First-principles data

At the PBEsol+D3(BJ) level, CsCl-type barium telluride shows a volume per atom of 34.8 Å^3/atom. Experimentally, BaTe (Fm-3m) has a volume of 42.62 Å³/atom (diffraction).
At the HSE level, ScLa3Se4O4 (C2) shows an orientationally averaged effective hole mass (harmonic average) of 0.412 m_e.
At the GW (G0W0 from r2SCAN) level, ordered Cd0.25Zn0.5Hg0.25S0.25Te0.75 (Amm2) shows a calculated E_gap of 0.88 eV.
According to DFT-LDA, MoTiN (P4/nmm) has a density of states within about 0.2 eV of the Fermi energy of 0.602 states/eV per atom.
According to GGA-PBEsol, ordered W0.125Mo0.875 (Cmmm) has a λ of 0.405 and an electron mean free path (EMFP) at 300 K of 12.87 nm.
At the r²SCAN level, AlWTiC (P-3m1) shows a formation energy per atom of -0.45 eV atom⁻¹.
According to r²SCAN, BaFr2Cl4 (I4/mmm) has a calculated lowest direct band-gap energy E_dir of 5.009 eV.
At the GGA-PBEsol level, PtTa (P4/nmm) shows a density of states within about 0.2 eV of the Fermi energy of 0.466 states/eV per atom, a ⟨vF⟩ of 5.559 10⁵ m/s, a Hill shear modulus of 89.19 GPa, a VRH Young's modulus of 239.5 GPa, an elastic constant C11 of 313.3 GPa and an elastic constant C12 of 262.1 GPa.
According to HISS+SOC, Li4Cs2Br3Cl3 (I222) has an aggregate shear-wave velocity VS of 1.726 km/s and a Debye temperature (elastic) of 190.1 K.
According to PBEsol+DMFT, MoCuAl2 (P4/mmm) has a largest paramagnetic-state d-shell local moment at long times of 0.350 μB, a highest instantaneous on-site magnetic moment of the d electrons of 1.719 μB and a quasiparticle mass enhancement factor m*/mb of 1.334.
According to DD-RSH-CAM, CuYSe2 (R-3m) has a calculated E_gap of 3.25 eV.
According to GGA-PBEsol, Al2Ru (Cmcm) has an aggregate shear-wave velocity VS of 3.916 km/s and a Debye temperature (elastic) of 541.9 K. Measurements on Al2Ru (orthorhombic TiSi2 type, Fddd) find a Debye temperature of 520 K (ceramic, from elastic constants, ultrasonic pulse echo).
According to MACE-MPA-0 (machine-learned potential), Cs3TaS2Se2 (Fmm2) (-2% biaxial strain in the (001) plane) (remark: without LO-TO splitting) has a top zone-centre optical mode of 407 cm-1.
At the PET-MAD-S 1.6 (machine-learned potential) level, ordered BaAs0.25P2.75 (P1) shows a volume per atom of 25.6 Å^3/atom.
At the r²SCAN level, Zn2Cd2SSe2Te (Amm2) shows a me* of 0.12 m_e.
At the r²SCAN level, PtRb2S2 (Immm) (in the unit cell of K2PtS2) (remark: without LO-TO splitting) shows a top zone-centre optical mode of 368 cm-1.